Benchmark for Cr (Fm-3m)

Lattice constant a
- measured: 3.68 Å (diffraction)
- calculated, DFT-PBEsol: 3.58 Å
- calculated, DFT-PBE: 3.621 Å
- calculated, DFT-r2SCAN: 3.586 Å

Volume
- measured: 12.46 Å³/atom (diffraction)
- calculated, RPBE: 12.1 Å³/atom
- calculated, SevenNet-0 (machine-learned potential): 11.9 Å³/atom
- calculated, DFT-r2SCAN: 11.52 Å³/atom
- calculated, r²SCAN-L: 11.58 Å³/atom
- calculated, DFT-PBE: 11.87 Å³/atom
- calculated, r²SCAN+rVV10: 11.45 Å³/atom
- calculated, ADP (force field): 13.43 Å³/atom
- calculated, CHGNet 0.3.0 (machine-learned potential): 12 Å³/atom
- calculated, TPSS: 11.49 Å³/atom
- calculated, DFT-HSE06: 11.34 Å³/atom
- calculated, DFT (LDA): 11.09 Å³/atom
- calculated, DFT-PBEsol: 11.43 Å³/atom
- calculated, MACE-MPA-0 (machine-learned potential): 12.08 Å³/atom
- calculated, PET-OMat-S (machine-learned potential): 11.82 Å³/atom